[PBEsol] orthorhombic ZrTaNb6 intermetallic (Amm2), +2.4% shear, axes [001] and [010]: near-Fermi-level density of states (DOS, window half-width ≈ 0.2 eV) = 1.551 states/eV per atom, strain energy Es = 0.341 meV per atom, τ = 0.322 GPa
[HSE06] AgCuIn2 (P-6m2): calculated band gap Eg = 0.0 eV
[PBEsol+SOC] hexagonal niobium nickel arsenide NbNiAs (P-62m): near-Fermi-level density of states (DOS, window half-width ≈ 0.2 eV) = 0.644 states/eV per atom
[HSE06] orthorhombic calcium zinc oxide CaZn2O3 (Immm): calculated lowest direct band-gap energy E_dir = 3.608 eV
[PBEsol] Cs2NaCoC6N6 (Fm-3m) (remark: doubtful): electron effective mass m* = 6.16 m₀
[r2SCAN+D3(BJ)] orthorhombic C2 N2 S2 Se1 (Pnma), at 1.5 GPa: mean atomic volume = 18 Å3/atom; vs expt.: C2 N2 S2 Se1 (Pnma) at ambient pressure: volume 20.37 Å³/atom (diffraction)
[HSE06] trigonal C2 Nb3 P2 Ti1 (P3m1): calculated band gap Eg = 0.0 eV
[rSCAN] triclinic C8H26Al2N4 (P-1): harmonic mean of the directional hole effective masses = 2.937 m₀
[r²SCAN] tetragonal Fe3Au2 intermetallic (P4/mmm): magnetization M = 1.9 μB per atom
[SCAN] Ta2Cr3Ru (R-3m): calculated band gap Eg = 0.0 eV
[WC+SOC] CdO (Fm-3m), -1.5% uniaxial strain along [001]: near-Fermi-level density of states (DOS, window half-width ≈ 0.2 eV) = 0.203 states/eV per atom, mean Fermi speed = 2.252 10⁵ m/s
[PBEsol] cubic potassium silver hafnium telluride KAg3HfTe4 (P-43m): electron effective mass m* = 0.34 m₀
[MACE-MPA-0 (machine-learned potential)] orthorhombic Nb11Ru intermetallic (Immm), -3% [010] uniaxial strain: strain energy Es = 11.88 meV per atom, uniaxial stress (tension positive) = -6.965 GPa
[HSE06] orthorhombic Bi2 S4 Sb1 (Imma): mean atomic volume = 26 Å3/atom
[BLYP] trigonal lutetium oxide Lu2O (P-3m1) (remark: without LO-TO splitting): ω_max(Γ) = 277 1/cm
[PBEsol+U] tetragonal Ho1 Po1 (I4/mmm): near-Fermi-level density of states (DOS, window half-width ≈ 0.4 eV) = 1.810 states/eV per atom, maximum spin magnetic moment on a single atom = 3.789 Bohr magnetons
[r2SCAN+D3(BJ)] monoclinic platinum niobium telluride PtNb2Te6 (C2/m): formation energy per atom = -0.5 eV/atom
[LDA] Ni2Pt2Al5Si3 (Fmm2): near-Fermi-level density of states (DOS, window half-width ≈ 0.4 eV) = 0.322 states/eV per atom
[PET-OMat-S (machine-learned potential)] tetragonal LaIr2Ga2 intermetallic (P4/nmm): shear modulus (VRH average) = 31.35 GPa, modulus of elasticity (Hill average) = 87.07 GPa, elastic constant C11 = 180.3 GPa, elastic constant C12 = 96.65 GPa, elastic constant C13 = 106.8 GPa, elastic constant C33 = 192.3 GPa
[PBEsol] Cd2Hg2ZnTe5 (I-4m2) (remark: doubtful: differences from other cells or methods may come from unequal k-meshes, smearings or other settings): shear modulus (VRH average) = 15.11 GPa, modulus of elasticity (Hill average) = 40.57 GPa, elastic constant C11 = 67.26 GPa, elastic constant C12 = 25.32 GPa, elastic constant C13 = 36.94 GPa, elastic constant C33 = 54.84 GPa
[PBEsol] monoclinic zirconium aluminum gallium nitride Zr6AlGa2N3 (C2/m): mean atomic volume = 16 Å3/atom
[r²SCAN] rhombohedral ordered Sn0.5Ge0.5Se (R-3m), +3% [11-20] uniaxial strain: lattice constant c = 40.05 Å, ρ_calc = 5.811 g/cm³, average nearest-neighbor distance = 2.888 Å, shortest Sn nearest-neighbour distance = 2.972 Å, maximum distance from Sn to its first-shell neighbors = 2.999 Å, strain averaged over the two transverse directions = -0.812 %
[PBEsol+SOC] orthorhombic iron platinum oxide FePtO3 (Cmmm): magnetization M = 0.6 μB per atom
[r2SCAN+D3(BJ)-ATM] C28H22O2S4 (P21/c), at 2 GPa: calculated lowest direct band-gap energy E_dir = 1.358 eV